DFT results

Formula  Symmetry  System  Theory  Result  experimental value
manganese diboride  P6/mmm  -1.2% [0001] uniaxial strain  DFT (PBEsol)  cell volume per atom 7.4 Å³/atom  unstrained MnB2 (P6/mmm): volume 7.92 Å³/atom (diffraction)
wurtzite-stannite copper cadmium germanium sulfide  -  under biaxial strain of -1% in the (010) plane  PET-MAD-S 1.6 (machine-learned potential)  strain energy 1.388 meV/atom; average in-plane stress (tensile positive) -1.148 GPa  -
SnZrO3  Amm2  -  GLLB-SC  directionally averaged hole effective mass (harmonic mean) 0.668 m_e  -
PbSi4O9  P-6c2  -  r2SCAN meta-GGA  Debye temperature from elastic constants 536.6 K  -